Calculations on Sr2HfPtO6 [C2/m] with MACE-MPA-0 (machine-learned potential) yield an isotropic shear modulus μ (Hill approximation) of 61.89 GPa, a Hill-averaged Young's modulus of 164.3 GPa, a Poisson's ratio (Voigt–Reuss–Hill average) of 0.328, a longitudinal sound speed in the polycrystalline material of 5.481 km/s, a transverse acoustic velocity vT in polycrystalline form of 2.775 km/s and a θD from elastic constants of 390.7 K.

In experiments on TiNb2Mo (alloy, Im-3m), the Debye temperature is 322 K (calorimetric, T^3 term of low-temperature heat capacity). With MACE-MPA-0 (machine-learned potential), we obtain for TiNb₂Mo [Immm, no. 71] an isotropic shear modulus μ (Hill approximation) of 37.15 GPa, a Hill-averaged Young's modulus of 103.0 GPa, a Poisson's ratio (Voigt–Reuss–Hill average) of 0.387, a longitudinal sound speed in the polycrystalline material of 5.033 km/s, a transverse acoustic velocity vT in polycrystalline form of 2.163 km/s and a θD from elastic constants of 281.7 K.

With MACE-MPA-0 (machine-learned potential), we obtain for MoCo5PtAl [Amm2] an isotropic shear modulus μ (Hill approximation) of 86.73 GPa, a Hill-averaged Young's modulus of 228.8 GPa, a Poisson's ratio (Voigt–Reuss–Hill average) of 0.319, a longitudinal sound speed in the polycrystalline material of 5.601 km/s, a transverse acoustic velocity vT in polycrystalline form of 2.887 km/s and a θD from elastic constants of 417.8 K.

With MACE-MPA-0 (machine-learned potential), we obtain for NaLi₂AcP₂ [P3̄m1, no. 164] an isotropic shear modulus μ (Hill approximation) of 37.06 GPa, a Hill-averaged Young's modulus of 89.58 GPa, a C11 of 109.5 GPa, a C12 of 25.30 GPa, a C13 of 30.62 GPa and a C33 of 74.68 GPa.

Calculations on SrGa2P2 [P63/mmc] with r2SCAN yield an isotropic shear modulus μ (Hill approximation) of 50.35 GPa, a Hill-averaged Young's modulus of 121.1 GPa, a C11 of 135.3 GPa, a C12 of 37.37 GPa and a C13 of 32.12 GPa.

With AM05, we obtain for CsGeO₆I [P312, no. 149] an isotropic shear modulus μ (Hill approximation) of 24.96 GPa, a Hill-averaged Young's modulus of 64.75 GPa, a C11 of 145.6 GPa, a C12 of 65.60 GPa and a C13 of 16.89 GPa.

Calculations on Pt4Cu3Al [I4/mmm] with MACE-MPA-0 (machine-learned potential) yield an isotropic shear modulus μ (Hill approximation) of 67.21 GPa, a Hill-averaged Young's modulus of 179.9 GPa, a C11 of 263.2 GPa, a C12 of 137.7 GPa, a C13 of 166.5 GPa and a C33 of 209.1 GPa.

With SevenNet-l3i5 (machine-learned potential), we obtain for LiVTe₂ [P3̄m1, no. 164] an isotropic shear modulus μ (Hill approximation) of 6.42 GPa, a Hill-averaged Young's modulus of 18.09 GPa, a maximum phonon frequency at Γ (simulation cell) of 280.8 1/cm, an energy relative to the P63/mmc ordering of 55.09 meV atom⁻¹, a Poisson's ratio (Voigt–Reuss–Hill average) of 0.409 and a longitudinal sound speed in the polycrystalline material of 2.751 km/s.

With PET-OMAD-S (machine-learned potential), we obtain for Cu₄Cd₃PbBi₄ [P4̄3m, no. 215] an isotropic shear modulus μ (Hill approximation) of 16.24 GPa, a Hill-averaged Young's modulus of 44.91 GPa, a C11 of 97.51 GPa, a C12 of 47.35 GPa, a C44 of 12.05 GPa and a Poisson's ratio (Voigt–Reuss–Hill average) of 0.383.

With r2SCAN, we obtain for SrFe₂O₄ [Imma, no. 74] an isotropic shear modulus μ (Hill approximation) of 57.46 GPa, a Hill-averaged Young's modulus of 151.6 GPa, a highest spin magnetic moment among all atomic sites of 3.845 Bohr magnetons, a Poisson's ratio (Voigt–Reuss–Hill average) of 0.320 and a longitudinal sound speed in the polycrystalline material of 6.632 km/s.

Calculations on SbGaO₃ [Cm, no. 8] with PBEsol yield an isotropic shear modulus μ (Hill approximation) of 41.06 GPa, a Hill-averaged Young's modulus of 105.4 GPa, a median optical transition energy of 6.469 eV, a Poisson's ratio (Voigt–Reuss–Hill average) of 0.283 and a longitudinal sound speed in the polycrystalline material of 4.695 km/s.

Calculations on Ba₂ScS₄ [I4/mmm, no. 139] with SevenNet-l3i5 (machine-learned potential) yield an isotropic shear modulus μ (Hill approximation) of 17.54 GPa, a Hill-averaged Young's modulus of 46.94 GPa, a C11 of 88.03 GPa, a C12 of 22.28 GPa, a C13 of 30.14 GPa and a C33 of 95.62 GPa.

Calculations on LaNiSnGe₂ [I4mm, no. 107] with SevenNet-l3i5 (machine-learned potential) yield an isotropic shear modulus μ (Hill approximation) of 20.35 GPa, a Hill-averaged Young's modulus of 56.52 GPa, a C11 of 120.7 GPa, a C12 of 75.11 GPa, a C13 of 64.46 GPa and a C33 of 112.5 GPa.

With MACE-MPA-0 (machine-learned potential), we obtain for ScPd₂Ga [Cmcm, no. 63] an isotropic shear modulus μ (Hill approximation) of 41.26 GPa, a Hill-averaged Young's modulus of 109.4 GPa, a Poisson's ratio (Voigt–Reuss–Hill average) of 0.325, a longitudinal sound speed in the polycrystalline material of 4.448 km/s, a transverse acoustic velocity vT in polycrystalline form of 2.264 km/s and a θD from elastic constants of 294.4 K.

Calculations on Ti₆Al₂O [Fm3̄m, no. 225] (on the lattice of Ti6In2O) with r2SCAN yield an isotropic shear modulus μ (Hill approximation) of 56.98 GPa, a Hill-averaged Young's modulus of 145.2 GPa, a C11 of 143.2 GPa, a C12 of 89.08 GPa, a C44 of 93.31 GPa and a Poisson's ratio (Voigt–Reuss–Hill average) of 0.274.

Calculations on GaAl4N5 [Imm2] (on the lattice of InAl4N5) with PET-OMAD-S (machine-learned potential) yield an isotropic shear modulus μ (Hill approximation) of 107.8 GPa, a Hill-averaged Young's modulus of 260.4 GPa, a Poisson's ratio (Voigt–Reuss–Hill average) of 0.207, a longitudinal sound speed in the polycrystalline material of 8.981 km/s, a transverse acoustic velocity vT in polycrystalline form of 5.456 km/s and a θD from elastic constants of 798.5 K.

With r2SCAN+rVV10, we obtain for RuF₂Cl₂ [Cmmm, no. 65] (remark: not the ground state) an isotropic shear modulus μ (Hill approximation) of 16.06 GPa, a Hill-averaged Young's modulus of 40.17 GPa, a highest spin magnetic moment among all atomic sites of 1.536 Bohr magnetons and a Poisson's ratio (Voigt–Reuss–Hill average) of 0.250.

Calculations on Li2PbI4 [Imma] with r2SCAN yield an isotropic shear modulus μ (Hill approximation) of 8.91 GPa, a Hill-averaged Young's modulus of 23.30 GPa, a Poisson's ratio (Voigt–Reuss–Hill average) of 0.308, a longitudinal sound speed in the polycrystalline material of 2.594 km/s and a transverse acoustic velocity vT in polycrystalline form of 1.366 km/s.

Calculations on Mg₂ZrCu [I4/mmm, no. 139] with EAM (force field) yield an isotropic shear modulus μ (Hill approximation) of 29.59 GPa, a Hill-averaged Young's modulus of 79.26 GPa, a C11 of 121.0 GPa, a C12 of 56.76 GPa, a C13 of 75.33 GPa and a C33 of 88.16 GPa.

Calculations on LiSr₂AgO₄ [P4/mmm, no. 123] with LDA yield an isotropic shear modulus μ (Hill approximation) of 57.38 GPa, a Hill-averaged Young's modulus of 145.9 GPa, a C11 of 255.9 GPa, a C12 of 60.39 GPa and a C13 of 40.91 GPa.

With WC, we obtain for K₆AsBi [P6̄m2, no. 187] an isotropic shear modulus μ (Hill approximation) of 6.64 GPa, a Hill-averaged Young's modulus of 17.19 GPa, a C11 of 24.85 GPa, a C12 of 12.83 GPa, a C13 of 4.54 GPa and a C33 of 32.19 GPa.

Calculations on FePt₂Pd₆ [C2/m, no. 12] with EAM (force field) yield an isotropic shear modulus μ (Hill approximation) of 62.15 GPa, a Hill-averaged Young's modulus of 170.2 GPa, a Poisson's ratio (Voigt–Reuss–Hill average) of 0.369, a longitudinal sound speed in the polycrystalline material of 4.638 km/s, a transverse acoustic velocity vT in polycrystalline form of 2.111 km/s and a θD from elastic constants of 291.6 K.

Calculations on Ti₂Co₃Ga [R3̄m, no. 166] with MACE-MPA-0 (machine-learned potential) yield an isotropic shear modulus μ (Hill approximation) of 65.65 GPa, a Hill-averaged Young's modulus of 175.6 GPa, a C11 of 298.3 GPa, a C12 of 129.0 GPa, a C13 of 126.7 GPa and a C33 of 264.0 GPa.

With SevenNet-0 (machine-learned potential), we obtain for Li2PbF6 [P-31m] an isotropic shear modulus μ (Hill approximation) of 24.36 GPa, a Hill-averaged Young's modulus of 61.00 GPa, a C11 of 71.17 GPa, a C12 of 24.16 GPa, a C13 of 26.79 GPa and a C33 of 71.35 GPa.